| formula | symmetry | system | theory | remark | result | expt. |
|---|---|---|---|---|---|---|
| NaSbO3 | Cmcm, orthorhombic | under uniaxial strain of +2% in the [010] direction | PBEsol | - | computed E_g (direct) 0.895 eV | unstrained NaSbO3 (ilmenite, R-3): band gap = 3.6 eV |
| Mn2GeBr6 | P-31m, trigonal | P-31m ordering, 33% unlike pairs | r2SCAN+rVV10 | - | D_calc 4.452 g cm⁻³; average nearest-neighbor distance 2.703 Å; cell length a 6.744 Å; length of lattice vector c 12.54 Å | - |
| CN | Pnnm, orthorhombic | external pressure of 4 GPa | rSCAN | doubtful: the k-points may have missed a band edge, or a crossing of bands | electron band mass 0.94 mₑ | - |
| indium bismuth selenide (In5BiSe9) | Cm, monoclinic | - | r2SCAN+D3(BJ) | - | electron band mass 0.40 mₑ | - |
| ordered AlAs0.875Sb0.125 | I-42m, tetragonal | - | revM11 | - | computed electronic band gap 6.10 eV | - |
| double perovskite MoFeBa2O6 | Fm-3m, cubic | -1.6% biaxial strain parallel to (110) | SOGGA | - | net magnetization 0.40 μB/atom | unstrained MoFeBa2O6 (Fm-3m): saturation moment per atom = 0.372 μB (polycrystal, 10 K, SQUID magnetometry) |
| LiSc4Ir2 intermetallic | R-3m, rhombohedral | - | PBEsol | - | bulk modulus 107 GPa | - |
| HgGe2SnS4 | Cmmm, orthorhombic | - | PET-MAD-S 1.6 (machine-learned potential) | - | softest optical mode frequency at q = 0 (negative if unstable) -171.1 1/cm | - |
| SrMg2Hg2 intermetallic | I4/mmm, tetragonal | +2.4% biaxial strain parallel to (100) | PBEsol | doubtful: the k-mesh, or the interpolation on it, may be too coarse | electronic density of states near the Fermi level (within about 0.2 eV) 0.548 states/eV per atom; E_strained − E_unstrained 0.858 meV atom⁻¹; avg. in-plane stress (+ = tension) -0.075 GPa | - |
| Pt2Ni3TiAl6 | Amm2 | - | MS-B86bl | doubtful: it includes the strain energy of another functional's geometry | formation energy from the elements -0.71 eV/atom | - |
| Ti2Co3Ni2Al3 | P4mm | - | PBEsol | - | cell length a 2.835 Å; length of lattice vector c 14.91 Å; D_calc 6.526 g cm⁻³; average nearest-neighbor distance 2.483 Å; minimum first-shell coordination distance d_min of Ni 2.471 Å; distance from Ni to its farthest first-shell neighbor 2.886 Å | - |
| CdMn3Se2Te2 | R3m | - | LDA | not the ground state | net magnetization 1.85 μB/atom | - |
| silver gold gallium selenide (AgAuGa2Se4) | I-4, tetragonal | +2.25% strain along [100], no Poisson relaxation | rSCAN | doubtful: the gap is so narrow that the bands may be crossed or inverted | computed electronic band gap 0.14 eV | - |
| CsCl-type SrTe | Pm-3m | at 3 GPa | LDA | - | photon energy at which the absorption coefficient reaches 10 μm⁻¹ 1.451 eV; reflectance at 589 nm 30.20 %; RI at 589 nm 3.214; k (589 nm) 0.812; RI at 193 nm 1.618; k (193 nm) 2.377 | SrTe (Fm-3m) at ambient pressure: refractive index = 2.408 (at 589 nm) |
| ordered Mg0.125Zn0.875Te | I-42m, tetragonal | - | r2SCAN | - | computed electronic band gap 1.89 eV | - |
| PdPb intermetallic | Cmcm, orthorhombic | - | r2SCAN | - | volume 22.1 A^3/atom | - |
| C22H12N2O2S | P-1 | at 1 GPa | DD-r2SCANH | - | computed E_g (direct) 2.246 eV | - |
| Ag3Ni3Al intermetallic | R3m, rhombohedral | - | EAM (force field) | - | stiffness matrix element C44 33.23 GPa; Poisson's ratio (Hill) 0.355; polycrystalline longitudinal sound velocity 4.417 km/s; polycrystalline shear wave velocity 2.093 km/s; Debye temperature from elastic constants 285.6 K | - |
| HfMnRhFe | P-42m | - | PBEsol | - | formation energy from the elements -0.26 eV/atom | - |
| indium ruthenium oxide (InRuO3) | Pnma, orthorhombic | - | TM | - | computed electronic band gap 0.00 eV | - |
| ordered CaNbSn0.5Ge0.5 | Cmcm, orthorhombic | under uniaxial strain of -0.5% in the [010] direction | r2SCAN | - | distance from Sn to its farthest first-shell neighbor 3.341 Å; mean strain normal to the load axis 0.100 % | - |
| C6H15N3O7 | P2_1, monoclinic | external pressure of 0.5 GPa | BEEF-vdW | - | volume 9.0 A^3/atom | C6H15N3O7 (P21) at ambient pressure: volume = 8.83 Å³/atom (293 K, diffraction) |
| SnHf2S4Se2 | P3m1, trigonal | - | r2SCAN+rVV10 | - | volume 23.6 A^3/atom | - |
| MgCoSn2 intermetallic | Cmcm, orthorhombic | - | vdW-DF2 | - | electronic density of states near the Fermi level (within about 0.2 eV) 0.566 states/eV per atom | - |